Simulation summary

Calculations on MnCo2Mg3 (P4/mmm) (on the lattice of MnCo2Tl3) with DFT (PBEsol) yield a transverse speed of sound in a polycrystal of 2.466 km/s and an elastic Debye temperature of 316.3 K. Calculations on trigonal Mn₂Co₃Ge (manganese cobalt germanide) (No. 164) (6 GPa) with r2SCAN meta-GGA yield a transverse speed of sound in a polycrystal of 3.744 km/s and an elastic Debye temperature of 555.4 K. Calculations on monoclinic Rb₃SiTe₃ (No. 12) with r2SCAN meta-GGA yield a transverse speed of sound in a polycrystal of 1.515 km/s and an elastic Debye temperature of 144.4 K. Calculations on orthorhombic Y-Co-Sn compound Y₃Co₃Sn (No. 63) with DFT (PBEsol) yield a transverse speed of sound in a polycrystal of 2.245 km/s and an elastic Debye temperature of 280.3 K. With r2SCAN meta-GGA, we obtain for tetragonal Y-Fe-Tl compound YFeTl₅ (No. 139) a transverse speed of sound in a polycrystal of 1.339 km/s and an elastic Debye temperature of 152.9 K. With vdW-DF, we obtain for monoclinic In₂Ti₂O₇ (indium titanium oxide) (No. 12) a transverse speed of sound in a polycrystal of 2.922 km/s and an elastic Debye temperature of 399.8 K. Calculations on trigonal Co-Ni-In compound CoNi₂In₃ (No. 164) with r2SCAN meta-GGA yield a transverse speed of sound in a polycrystal of 2.300 km/s and an elastic Debye temperature of 309.0 K. Calculations on hexagonal V-Pd compound VPd₃ (No. 194) with DFT-LDA yield a transverse speed of sound in a polycrystal of 2.616 km/s and an elastic Debye temperature of 366.1 K. In experiments on VPd3 (I4/mmm), the transverse speed of sound is 2.664 km/s (polycrystal, ultrasonic). Calculations on orthorhombic Mg₄SSe₂Te (No. 39) with PET-OMat-S (machine-learned potential) yield a transverse speed of sound in a polycrystal of 2.268 km/s and an elastic Debye temperature of 250.7 K. With DFT (PBEsol), we obtain for orthorhombic CsMg₃CdP₃ (cesium magnesium cadmium phosphide) (No. 25) a transverse speed of sound in a polycrystal of 2.450 km/s and an elastic Debye temperature of 277.7 K. Calculations on orthorhombic SrMgSn₂Se₄ (strontium magnesium tin selenide) (No. 74) (ordered Imma structure with 62% unlike-atom pairs) with PET-OMAD-S (machine-learned potential) yield a transverse speed of sound in a polycrystal of 2.191 km/s and an elastic Debye temperature of 245.8 K. With DFT (PBEsol), we obtain for Rb2LaBiTe4 (P2/m) (at 1 GPa) a transverse speed of sound in a polycrystal of 1.653 km/s and an elastic Debye temperature of 164.0 K. With HSE06 hybrid DFT, we obtain for Co2VSi2 (I4/mmm) (on the lattice of Co2ZrSi2) a transverse speed of sound in a polycrystal of 3.304 km/s and an elastic Debye temperature of 465.8 K. Calculations on orthorhombic InGa₃P₂Sb₂ (No. 35) with r2SCAN meta-GGA yield a transverse speed of sound in a polycrystal of 2.731 km/s and an elastic Debye temperature of 305.7 K. With DFT (PBEsol), we obtain for tetragonal La₂Rh₄FeAs₃ (lanthanum rhodium iron arsenide) (No. 115) a transverse speed of sound in a polycrystal of 2.601 km/s and an elastic Debye temperature of 332.7 K. With DFT (PBEsol), we obtain for orthorhombic Sr-Au-Sn compound Sr₂AuSn (No. 38) a transverse speed of sound in a polycrystal of 1.488 km/s and an elastic Debye temperature of 157.1 K.